NiAs-type ScTe (P63/mmc, #194) by r²SCAN+rVV10 → E_form -1.36 eV atom⁻¹
rhombohedral LiSn2As2 (R-3m, #166) by r²SCAN → E_form -0.29 eV atom⁻¹
ScZr2C3 (P-3m1) by r²SCAN → E_form -0.66 eV atom⁻¹
monoclinic HoYO2(O2) (Cm, #8) by r²SCAN → E_form -3.26 eV atom⁻¹
TiO2(B) by r²SCAN → E_form -3.33 eV atom⁻¹; vs observed: TiO2 (P42/mnm): formation enthalpy -943.9 kJ/mol (298 K, CODATA review of thermochemical data)
hexagonal NdZn4Ge (P-6m2, #187) by r²SCAN → E_form -0.27 eV atom⁻¹
zincblende MgSe by r²SCAN+rVV10 → E_form -1.45 eV atom⁻¹; vs observed: MgSe (phase not stated): formation enthalpy -65.2 kcal/mol (298 K)
tetragonal ZnSi6P2 (I41/amd, #141) by r²SCAN → E_form -0.14 eV atom⁻¹
hexagonal LiBC (P63/mmc, #194) by HSE → E_form -0.41 eV atom⁻¹
Zn4Sb2Te3 (P21212) by r²SCAN+rVV10 → E_form -0.34 eV atom⁻¹
AgTiO(AsO4) (Pna21) by r²SCAN+rVV10 → E_form -1.90 eV atom⁻¹
cubic YMgNi2 (Fm-3m, #225) by r²SCAN → E_form -0.19 eV atom⁻¹
hexagonal Hf3CuBe2Ge3 (P-62m, #189) by r²SCAN → E_form -0.54 eV atom⁻¹
K3Ge (P1) by r²SCAN → E_form -0.10 eV atom⁻¹
CuPd4O5 (Ama2) by r²SCAN+U → E_form -0.70 eV atom⁻¹
orthorhombic BiSbF6 (Pmn21, #31) by r²SCAN → E_form -2.52 eV atom⁻¹
Ag3Sn (P63/mmc) by r²SCAN+rVV10 → E_form 0.00 eV atom⁻¹; vs observed: Ag3Sn (Pmmn): formation enthalpy -16.8 kJ/mol (298 K)
CsCl-type NiAl by r²SCAN → E_form -0.68 eV atom⁻¹; vs observed: formation enthalpy -118.4 kJ/mol, or -0.6136 eV/atom
Li3BC2 (P-3m1) by vdW-DF-cx → E_form -0.13 eV atom⁻¹
orthorhombic HfTeO4 (Pca21, #29) by r²SCAN+D4 → E_form -2.43 eV atom⁻¹
monoclinic V2BrClF4 (P21/m, #11) by r²SCAN+U+rVV10 → E_form -2.52 eV atom⁻¹
LiAgBeSiTe4 (I-4) by r²SCAN+rVV10 → E_form -0.38 eV atom⁻¹
WSeS (P-6m2) by r²SCAN+rVV10 → E_form -0.75 eV atom⁻¹
orthorhombic AlGe2P (Pmm2, #25) by r²SCAN → E_form -0.35 eV atom⁻¹